First-principles data

Na5 Nd1 O4 [Immm, #71]
functional: r²SCAN
remark: 4f moments left out
magnetic moment per atom: 0.00 μB per atom

Tl2Cu7Mg16Al7Se32 [Amm2]
functional: r2SCANh
atomic volume: 24.6 A^3/atom

L10 FePt [P4/mmm]
functional: the RPA on formation and cohesion (on r2SCAN's orbitals)
RPA formation energy: -0.36 eV/atom
RPA atomization energy per atom: 5.26 eV/atom
lab value: formation enthalpy -45.9 kJ/mol (give or take 0.02)

Th3Pt4 [R-3], (3-2-12) surface
functional: r²SCAN
work function φ: 3.37 eV

Co14 Mn4 V1 [P1̄, #2], (010) slab
functional: r²SCAN
surface energy: 2.57 J/m²

In1 S1 [I4/mmm, #139]
functional: the study of doping limits (r2SCAN, against HSE06's band edges)
n-type doping limit (E_CBM − E_F): -0.47 eV
p-type doping limit relative to the valence band maximum: 0.18 eV

EuIn31As31S [R3m]
functional: r2SCAN+rVV10
remark: the magnetic order is undecided
magnetic moment per atom: 0.11 μB per atom

SrCaSe2 [R-3m]
functional: an optimally tuned hybrid (PBE-based)
tuned percentage of short-range HF exchange: 40.0 %
spread Ω of the Wannier function used in the optimal tuning: 2.40 Å²

Ba1 Cu2 O4 [P4/mnc, #128]
functional: a learned potential, on a structure that the potential relaxed and DFT didn't
MLIP-relaxed volume (no DFT relaxation): 15.53 A^3/atom
ΔE_f with both energy and relaxation from an ML potential instead of DFT: -1.368 eV/atom
energy relative to competing phases from a machine-learning potential, on a geometry optimized with the potential but not with DFT: 61 meV per atom

Bi2 Cu2 O4 Pb2 Se1 Te1 [P4mm, #99]
functional: r2SCAN+rVV10
mass density: 9.12 g cm⁻³
energy above the convex hull of competing phases: 22 meV per atom
E_coh: 3.90 eV/atom

Be1 Ga1 P1 Se1 [R3m, #160]
functional: r2SCAN+rVV10
mass density: 4.17 g cm⁻³
energy above the convex hull of competing phases: 49 meV per atom
E_coh: 3.97 eV/atom

Ir4Ga3Al [Im-3m], (321) surface
functional: r²SCAN
surface energy: 1.59 J/m²

Cr8 Ga1 Te16 [P4̄m2, #115]
functional: r2SCAN+rVV10
mass density: 6.26 g cm⁻³
energy above the convex hull of competing phases: 26 meV per atom
E_coh: 3.30 eV/atom
density of states at the Fermi level: 0.33 per eV per atom

Cu1 Sb2 Tm6 [P6̄2m, #189]
functional: r²SCAN
remark: 4f moments left out
magnetic moment per atom: 0.48 μB per atom

Ag1 Ga7 Gd8 O24 [P1, #1]
functional: r²SCAN
atomic volume: 11.5 A^3/atom

Cd1 O4 Si1 Zn1 [Pnma, #62]
functional: HSE06
calculated direct gap E_g^dir: 4.03 eV

Zr3TiIn4Si6Te2 [P21/m]
functional: r2SCAN+rVV10
bulk modulus B_0: 71 GPa

Al1 In2 Se6 Tl3 [I4/mcm, #140]
functional: HSE06
calculated band gap: 1.06 eV

Mg6 Se8 Ti1 [Fm3̄m, #225]
functional: r2SCAN+rVV10
E_form: -1.41 eV/atom

CdZnIn4Se4S4 [F-43m]
functional: r2SCAN+rVV10
hydrogenic donor binding energy: 8.5 meV
a_B* of a hydrogen-like donor: 62.7 Å
static dielectric constant for point-charge screening: 13.4

Nb4 O11 [P1, #1]
functional: derived from HSE06, and from the study of self-trapping (r2SCAN, with the carrier's self-interaction removed), with any spin-orbit correction
calculated band gap (including any spin-orbit correction) minus the self-trapped hole level depth: 1.06 eV

B2 Co2 Dy1 [I4/mmm, #139]
functional: r²SCAN
remark: 4f moments left out
magnetic moment per atom: 0.00 μB per atom

1T-TaSe₂
functional: r²SCAN
atomic volume: 23.2 A^3/atom
lab value: TaSe2 (P63/mmc): volume 21.67 Å³/atom (diffraction)

Co1 Mn3 Si6 [P4̄c2, #116]
functional: r²SCAN
E_form: -0.16 eV/atom